[DFT-r2SCAN] HfTa2NbO8 (space group Imm2), -1% [010] uniaxial strain: V/N = 11.9 Å³/atom
[PBE+D3(BJ)] WMoS3Se (space group Cm): V/N = 17.8 Å³/atom
[LAK] SnPb2S3 (space group Immm): V/N = 27.5 Å³/atom
[SevenNet-l3i5 (machine-learned potential)] Ge2N2O (space group Cmc21), biaxially strained by -3.6% in the (100) plane: V/N = 13.4 Å³/atom [experiment: unstrained Ge2N2O (Cmc21): volume 13.68 Å³/atom (diffraction)]
[DFT-PBEsol] Ti3C2 MXene (space group P63/mmc), at 8 GPa: V/N = 11.4 Å³/atom
[SevenNet-0 (machine-learned potential)] ordered W0.5Mo0.5O3 (space group P4mm), P = 4.5 GPa: V/N = 14.1 Å³/atom
[DFT-r2SCAN] RuCuAl12 (space group Amm2): V/N = 15.5 Å³/atom
[DFT-r2SCAN] RbAgO (space group I4/mmm), biaxially strained by -1% in the (001) plane: V/N = 24.0 Å³/atom [experiment: unstrained RbAgO (I4/mmm): volume 23.74 Å³/atom (diffraction)]
[DFT-PBEsol] Si2CSn (space group Pmm2), P = 10 GPa: V/N = 15.9 Å³/atom
[DFT-r2SCAN] B2 HfIr (space group Pm-3m): V/N = 17.4 Å³/atom
[DFT-r2SCAN] potassium hexabromotellurate(IV) (space group Fm-3m), P = 2 GPa: V/N = 31.3 Å³/atom [experiment: K2TeBr6 (Fm-3m) at ambient pressure: volume 34.47 Å³/atom (diffraction)]
[PET-OMAD-S (machine-learned potential)] Hf2Al3C4 (space group P63/mmc): V/N = 11.6 Å³/atom
[PET-OMat-S (machine-learned potential)] Mg2ZnO3 (space group P-3m1), -1% [0001] uniaxial strain: V/N = 9.8 Å³/atom
[DFT-PBEsol] Sc5YN6 (space group C2/m), +3% [100] uniaxial strain: V/N = 11.9 Å³/atom
[PET-OMat-S (machine-learned potential)] InGa2Al2N5 (space group Cm), +1.6% [001] uniaxial strain: V/N = 12.1 Å³/atom
[DFT-PBE] φ-AgIn2 (space group I4/mcm), +2.4% biaxial strain in the (100) plane: V/N = 24.3 Å³/atom [experiment: unstrained AgIn2 (I4/mcm): volume 22.17 Å³/atom (diffraction)]